Simulation summary

With GLLB-SC, we obtain for Zr₂GeSiO₈ in #82 ((110) biaxial strain, ε = +3%) a theoretical VBM–CBM gap of 6.56 eV.

With r2SCAN, we obtain for a sheet of WMoS4 (-1% biaxial strain in its plane) a theoretical VBM–CBM gap of 1.93 eV.

With PBE, we obtain for cubic double perovskite Ba₂YNbO₆ ([110]–[001] shear strain: +5.4%) a theoretical VBM–CBM gap of 2.94 eV. Measurements on unstrained Ba2YNbO6 (Fm-3m) find a band gap of 3.8 eV (powder, diffuse reflectance).

With r2SCAN+rVV10+SOC, we obtain for Ti₂Zr₃N₅ (titanium zirconium nitride) in #166 a theoretical VBM–CBM gap of 0.00 eV.

With PBEsol, we obtain for KAu₃S₂ (potassium gold sulfide) in #12 a theoretical VBM–CBM gap of 1.16 eV.

With PBEsol, we obtain for K₂PbSnO₃ (potassium lead tin oxide) in #5 ((001) biaxial strain, ε = +2%) a theoretical VBM–CBM gap of 1.22 eV.

Calculations on PbSiP₂ in #156 (under an applied pressure of 4 GPa) with LDA yield a theoretical VBM–CBM gap of 0.00 eV.

With HSE06@PBE, we obtain for a sheet of HfZrS4 a theoretical VBM–CBM gap of 2.20 eV.